Computed values

When LuMnNi4In2 (R-3m) is calculated with PBE, the DOS within ~0.2 eV of E_F is 0.593 states/eV per atom, the spin polarization around the Fermi energy is -22.09 % and the largest on-site spin moment is 3.608 μB.

When Al2GeSiO7 (Cm) is calculated with PBE, the m_e* is 0.45 mₑ.

We ran rVV10 on hexagonal MoAsBr (P-6m2) and found that its DOS within ~0.2 eV of E_F is 0.976 states/eV per atom, its Hill-averaged shear modulus G_H is 17.29 GPa, its VRH-averaged elastic modulus E is 46.45 GPa, its C11 is 97.77 GPa, its C12 is 59.04 GPa and its C13 is 29.00 GPa.

We ran SevenNet-l3i5 (machine-learned potential) on trigonal VZrHfN3 (P3m1) and found that its wavenumber of the lowest-lying optical phonon at the Brillouin zone centre (negative if imaginary) is 100.3 cm⁻¹.

When R8 Si (R-3) (at 2.5 GPa) is calculated with PBE, the a-axis length is 9.373 Å, the c lattice constant is 5.600 Å, the ρ is 2.627 g/cm³ and the nearest-neighbor distance averaged over all atoms is 2.360 Å. Experiment gives Si (Fd-3m) at ambient pressure a density of 2.33 g/cm³ (bulk).

We ran PBE on orthorhombic V2B3 (Cmcm) (+3% shear strain between [001] and [010]) and found that its DOS within ~0.2 eV of E_F is 0.405 states/eV per atom, its strain energy is 5.853 meV/atom and its shearing stress is 7.494 GPa.

When rhombohedral LiSbTi2S6 (R3) (-0.75% uniaxial strain along [0001]) is calculated with PBE0, the computed band gap is 1.67 eV.

We ran PBE on In3AlSb2P2 (Amm2) and found that its K_0 is 49 GPa.

We ran PBEsol on Zn3InGaO6 (R3m) and found that its m_e* is 0.18 mₑ. Experimentally, Zn3InGaO6 (R-3m) has an electron mass of 0.2 m_e (Seebeck coefficient against carrier density).

When hexagonal SnIn2NiO6 (P-6m2) (+1.2% biaxial strain in the (0001) plane) is calculated with PBEsol, the DOS within ~0.2 eV of E_F is 0.143 states/eV per atom, the strain energy is 2.738 meV/atom and the mean in-plane stress σ_∥ (positive = tensile) is 3.066 GPa.

We ran LDA on tetragonal HfAl2BaO6 (P4/mmm) and found that its orientationally averaged effective hole mass (harmonic average) is 2.071 mₑ.

When tetragonal TaO2F (P4/mmm) (-1.2% uniaxial strain along [001]) is calculated with PBE, the computed band gap is 1.51 eV. Experimentally, unstrained TaO2F (perovskite-type with empty A site, Pm-3m) has a band gap of 4.1 eV (powder, diffuse reflectance).